{"compound": "Ag7Al3", "space_group": "C2/m, No. 12", "method": "DFT-PBEsol", "volume per atom [A^3/atom]": 16.1}
{"compound": "Al2NbVO8", "space_group": "Pmma", "system": "+1.2% biaxial strain in the (001) plane", "method": "DFT-HSE06", "volume per atom [A^3/atom]": 11.5}
{"compound": "AgCu7", "space_group": "P2/m, No. 10", "method": "DFT-PBEsol", "volume per atom [A^3/atom]": 12.1}
{"compound": "CoPt3", "space_group": "Pm-3m", "system": "+2% biaxial strain in the (110) plane", "experimental value": "unstrained CoPt3 (Pm-3m): volume = 14.06 Å³/atom (diffraction)", "method": "DFT-r2SCAN", "remark": "doubtful: the cells may be in different spin or electronic states, so their differences needn't come from the stated change", "volume per atom [A^3/atom]": 14.8}
{"compound": "O", "space_group": "P42/mnm, No. 136", "system": "at 1.5 GPa", "method": "r²SCAN+D3(BJ)", "remark": "doubtful: two programs disagree under rVV10", "volume per atom [A^3/atom]": 14.8}
{"compound": "wurtzite ZnSe", "system": "-2.25% uniaxial strain along [1-100]", "experimental value": "unstrained ZnSe (P63mc): volume = 22.39 Å³/atom (diffraction)", "method": "PET-MAD-S 1.6+D3(BJ) (machine-learned potential)", "volume per atom [A^3/atom]": 22.2}
{"compound": "SmB5C", "space_group": "P4mm, No. 99", "method": "DFT-PBEsol", "volume per atom [A^3/atom]": 9.5}
{"compound": "BaPbMo2O8", "space_group": "I-4", "method": "DFT-PBEsol", "volume per atom [A^3/atom]": 15.5}
{"compound": "C16H8F2N2S2", "space_group": "P21/c, No. 14", "method": "rVV10", "volume per atom [A^3/atom]": 11.2}
{"compound": "orthorhombic YAlO3", "system": "+0.5% biaxial strain in the (001) plane", "experimental value": "unstrained YAlO3 (P63/mmc): volume = 12.34 Å³/atom (diffraction)", "method": "PET-MAD-S 1.6 (machine-learned potential)", "volume per atom [A^3/atom]": 10.3}
{"compound": "SiH3Cl", "space_group": "Cmc21, No. 36", "method": "rVV10", "volume per atom [A^3/atom]": 15.4}
{"compound": "Pb4PtSe2Te3", "space_group": "I4mm, No. 107", "method": "PET-OMat-S (machine-learned potential)", "volume per atom [A^3/atom]": 30.8}
{"compound": "Be2AlGaSi2P6", "space_group": "P1", "method": "DFT-HSE06", "volume per atom [A^3/atom]": 17.7}
{"compound": "Ca4Bi3SbO14", "space_group": "C2/m, No. 12", "method": "DFT-PBEsol", "volume per atom [A^3/atom]": 13.8}
{"compound": "PdTe2", "space_group": "Pa-3, No. 205", "experimental value": "PdTe2 (P-3m1): volume = 23.90 Å³/atom (113 K, diffraction)", "method": "DFT (LDA)", "volume per atom [A^3/atom]": 23.7}
{"compound": "PdAuGa2", "space_group": "P4/mmm", "method": "r²SCAN+SOC", "volume per atom [A^3/atom]": 15.6}
{"compound": "Cs2MnCl4", "space_group": "I4/mmm, No. 139", "method": "HISS", "remark": "not the ground state", "volume per atom [A^3/atom]": 32.1}
{"compound": "WS2", "space_group": "P-6m2, No. 187", "experimental value": "WS2 (R3m): volume = 17.74 Å³/atom (diffraction)", "method": "GFN1-xTB (tight binding)", "remark": "doubtful: it relaxed to a cell whose proportions differ from the given one's by over 8%", "volume per atom [A^3/atom]": 17.5}
{"compound": "ThSnS3", "space_group": "P21/m", "method": "DFT-r2SCAN", "volume per atom [A^3/atom]": 25.4}
{"compound": "WPd3", "space_group": "P4/mmm, No. 123", "method": "DFT-r2SCAN", "volume per atom [A^3/atom]": 15.1}
{"compound": "NbS3-I", "system": "+1.6% biaxial strain in the (001) plane", "method": "HSE06+D3", "volume per atom [A^3/atom]": 19.5}
{"compound": "Mg2Be3S4Se", "space_group": "Imm2", "method": "PET-OMAD-S (machine-learned potential)", "volume per atom [A^3/atom]": 17.8}
{"compound": "Co2Al3", "space_group": "I4/mmm, No. 139", "method": "MACE-MPA-0 (machine-learned potential)", "volume per atom [A^3/atom]": 12.2}
{"compound": "FeAgO4", "space_group": "I-4, No. 82", "method": "DFT-r2SCAN", "volume per atom [A^3/atom]": 14.0}